Computed values

M'-YTaO4 [P2/c], As at the Ta position (As(Ta)), on 1 of 4 sublattice sites
functional: GW (G₀W₀@HSE06)
calculated widest gap near the Fermi level: 6.573 eV
calculated gap between filled and empty levels: 6.573 eV
experimental value: YTaO4 (P2/c): optical gap = 5.1 eV (at an unstated temperature, from absorption and luminescence, on a powder)

ordered Ge0.75Si0.25 [R3m], neutral Ge monovacancy (V(Ge)) (site 4 of 6), 72 atoms per supercell
functional: hybrid DFT (HSE06)
calculated widest gap near the Fermi level: 0.508 eV

ordered CdSe0.5Te0.5 [Cm], I at the Se position (I(Se)) (site 4 of 4), on 1 of 8 sublattice sites
functional: hybrid DFT (HSE06)
calculated widest gap near the Fermi level: 1.001 eV
calculated gap between filled and empty levels: 0.000 eV

monoclinic AlNbO4, Sb at the Nb position (Sb(Nb)), on 1 of 6 sublattice sites
functional: r2SCAN+D3(BJ)-ATM
calculated widest gap near the Fermi level: 3.909 eV
calculated gap between filled and empty levels: 3.909 eV

ordered In0.5Ga0.5Se0.5Te0.5 [P3m1]
functional: HSE06+D3(BJ)
calculated widest gap near the Fermi level: 0.590 eV
calculated gap between filled and empty levels: 0.590 eV

Cd4Hg3ZnS8 [Pm], In substituting for Hg (site 3 of 3), 8.33% In
functional: DFT (r2SCAN)
calculated widest gap near the Fermi level: 0.840 eV
calculated gap between filled and empty levels: 0.000 eV

In2TeS, neutral In vacancy (next to 1 In and 3 Te) in a sheet, 36-atom cell
functional: rev-vdW-DF2
calculated widest gap near the Fermi level: 0.498 eV
calculated gap between filled and empty levels: 0.000 eV

Ca2NiN2 [I4/mmm]
functional: PBE0
calculated widest gap near the Fermi level: 3.215 eV
calculated gap between filled and empty levels: 3.215 eV
largest spin moment on one atom: 1.323 μB

InGa3TeSe3 [P3m1], I substituting for Se (site 2 of 3), 1 in 12
functional: HSE06+D3(BJ)
remark: doubtful
calculated widest gap near the Fermi level: 0.866 eV

Ga5AlP4Sb2 [Pmm2], Te at the Sb position (Te(Sb)), on 1 of 8 sublattice sites
functional: hybrid DFT (HSE06)
calculated widest gap near the Fermi level: 0.940 eV
calculated gap between filled and empty levels: 0.000 eV

Zr4SnSe10, nanosheet
functional: hybrid DFT (HSE06)
calculated widest gap near the Fermi level: 1.116 eV
calculated gap between filled and empty levels: 1.116 eV

CaV2O6 [C2/m], S substituting for O (site 1 of 3), 1 in 36
functional: SOGGA
calculated widest gap near the Fermi level: 2.052 eV
calculated gap between filled and empty levels: 2.052 eV

ZrSnS2Se2 [P-3m1]
functional: B3LYP
calculated widest gap near the Fermi level: 1.208 eV
calculated gap between filled and empty levels: 1.208 eV

Mn3WO6 [R3]
functional: r2SCAN+rVV10
calculated widest gap near the Fermi level: 1.433 eV
calculated gap between filled and empty levels: 1.433 eV

CsAu3S2 [P-3m1], neutral O interstitial, 36-atom cell
functional: hybrid DFT (HSE06)
calculated widest gap near the Fermi level: 2.544 eV
calculated gap between filled and empty levels: 2.544 eV

Ba2BiNbO6 [R3], neutral Nb self-interstitial (Nb(i)), 30 atoms per supercell
functional: SCAN+rVV10
calculated widest gap near the Fermi level: 1.789 eV
calculated gap between filled and empty levels: 0.000 eV
experimental value: Ba2BiNbO6 (double perovskite, R-3): band gap = 2.8 eV (film, 300 K, UV-vis-NIR absorption)

Si3Ge2Sn [Cm], Ga at the Sn position (Ga(Sn)) (next to 4 Ge), on 1 of 6 sublattice sites
functional: hybrid DFT (HSE06)
calculated widest gap near the Fermi level: 0.235 eV
calculated gap between filled and empty levels: 0.000 eV

LiScIrSb [F-43m]
functional: hybrid DFT (HSE06)
calculated widest gap near the Fermi level: 1.495 eV
calculated gap between filled and empty levels: 1.495 eV

Cs2ThBrI5 [I4mm]
functional: DD-r2SCANH
calculated widest gap near the Fermi level: 5.100 eV
calculated gap between filled and empty levels: 5.100 eV

ordered W0.5Mo0.5SSe [Pmn21], Ta at the W position (Ta(W)), on 1 of 4 sublattice sites
functional: GFN1-xTB (tight binding)
remark: doubtful: it relaxed to a cell whose proportions differ from the given one's by over 8%
calculated widest gap near the Fermi level: 1.023 eV
calculated gap between filled and empty levels: 0.000 eV
experimental value: W0.5Mo0.5SSe (alloy, P63/mmc): optical gap = 1.74 eV (nanostructure, UV-Vis absorbance)

SrV4O10 [P-1], Pd at the vanadium position (Pd(V)) (site 2 of 4), on 1 of 8 sublattice sites
functional: SCAN+rVV10
calculated widest gap near the Fermi level: 0.829 eV
calculated gap between filled and empty levels: 0.126 eV

K2TeBr4I2 [I4/m], Bi at the Te position (Bi(Te)), on 1 of 4 sublattice sites
functional: hybrid DFT (HSE06)
calculated widest gap near the Fermi level: 2.168 eV
calculated gap between filled and empty levels: 0.123 eV
net spin moment of the cell: 1 μB
largest spin moment on one atom: 0.151 μB

Zn6Se5Te [P31m], neutral Zn monovacancy (V(Zn)) (site 2 of 3), 36 atoms per supercell
functional: DFT-PBEsol
calculated widest gap near the Fermi level: 1.282 eV
calculated gap between filled and empty levels: 0.000 eV

ordered CdS0.625Se0.125Te0.25 [Pmm2], As at the Te position (As(Te)), on 1 of 4 sublattice sites
functional: DFT-PBEsol
remark: doubtful
calculated widest gap near the Fermi level: 0.203 eV